DFT results

compound, symmetry, case, experiment, theory, remark, volume per atom [A^3/atom]
chalcopyrite CuInS2, -, "biaxial ε∥ = -1%, (100) plane", unstrained CuInS2 (I-42d): volume 21.04 Å³/atom (diffraction), PET-OMat-S (machine-learned potential), -, 21.6
tetragonal Mo2B, I4/mcm, -, volume 12.15 Å³/atom (diffraction), MACE-MPA-0 (machine-learned potential), -, 12.0
gallium phosphide GaP, P-6m2, -, GaP (F-43m): volume 20.24 Å³/atom (diffraction), DFT (PBEsol), -, 17.0
Hf2CSi, R-3m, at 2 GPa, -, DFT (PBEsol), -, 15.0
rubidium cobalt titanium fluoride RbCoTiF7, Cmcm, -, -, PBE+U, -, 13.9
L12 Ni3Mn, Pm-3m, -, volume 11.60 Å³/atom (diffraction), revTPSS, -, 10.8
cobalt platinum nickel silicide CoPt4Ni3Si8, Pm, under uniaxial strain of +0.8% in the [001] direction, -, PET-OMat-S (machine-learned potential), -, 13.7
alpha-quartz GeO2, -, "biaxial ε∥ = +2.4%, (0001) plane", "unstrained GeO2 (P3121): volume 13.54 Å³/atom (298 K, diffraction)", PET-OMat-S (machine-learned potential), -, 14.9
δ2-MoN, -, "biaxial ε∥ = -1.5%, (11-20) plane", unstrained MoN (P63mc): volume 10.01 Å³/atom (diffraction), CHGNet 0.3.0 (machine-learned potential), -, 10.1
barium mercury tin sulfide Ba4HgSnS6, P-3m1, -, -, DFT (PBE), -, 29.7
lead tin oxide PbSnO3, P4mm, -, PbSnO3 (Fd-3m): volume 15.39 Å³/atom (diffraction), DFT (PBEsol), -, 13.7
W4GeSi7, Amm2, at 8 GPa, -, MACE-MPA-0 (machine-learned potential), -, 13.4
Ge5SiN8, R-3m, +2% biaxial strain in the (10-10) plane, -, MACE-MPA-0 (machine-learned potential), -, 10.2
Hf2SnGeO8, P2, -, -, PET-OMat-S (machine-learned potential), -, 13.3
SnGe, I212121, -2.4% biaxial strain in the (001) plane, -, PET-OMat-S (machine-learned potential), -, 29.2
lithium tantalum niobium oxide Li2TaNbO6, P4/mmm, -, -, SevenNet-l3i5 (machine-learned potential), -, 12.5
Ta2CN, P4/nmm, "biaxial ε∥ = +2%, (100) plane", -, SevenNet-0 (machine-learned potential), -, 11.3
potassium lithium gallium oxide K2Li3GaO4, P21/c, "biaxial ε∥ = +1.6%, (001) plane", -, DFT (PBE), -, 13.1
nickel zinc germanide Ni2ZnGe, Fm-3m, under 3 GPa pressure, -, r2SCAN meta-GGA, -, 11.6
Nb2MnB2, P4/mbm, no spin, -, DFT (PBEsol), -, 11.0
rubidium silver indium bromide Rb2AgInBr6, Fm-3m, -, -, PET-OMat-S (machine-learned potential), -, 34.4
hexagonal-diamond Ge, -, under uniaxial strain of -1.5% in the [11-20] direction, unstrained Ge (Fd-3m): volume 22.63 Å³/atom (diffraction), GFN1-xTB (tight binding), -, 24.2
tantalum niobium nitride Ta2Nb3N5, C2/m, under 16 GPa pressure, -, SevenNet-l3i5 (machine-learned potential), -, 10.5
Au2Br3, R-3c, -, -, PET-OMat-S (machine-learned potential), -, 26.9
TaSiGe2, P-4m2, -, -, revPBE, -, 24.5
cesium lithium oxide CsLiO, Cmcm, -, -, DFT (PBEsol), -, 25.3
stannite-type CuZn2InSe4, -, -, -, DFT (PBE), -, 24.5
strontium titanium oxide SrTiO3, R3m, -, SrTiO3 (Pm-3m): volume 11.91 Å³/atom (diffraction), LAK, doubtful, 12.3
Li-Cu-Zn compound Li6CuZn, P-6m2, -, -, r2SCAN meta-GGA, doubtful: the cell may not be fully relaxed, 15.7
hafnium zirconium oxide HfZrO4, Pc, under 16 GPa pressure, -, DFT (PBE), -, 10.7
SnGe2Si2, R3m, -, -, PET-OMat-S (machine-learned potential), -, 24.7
B1 ScSe, -, -, volume 20.09 Å³/atom (diffraction), DFT (PBE), -, 20.6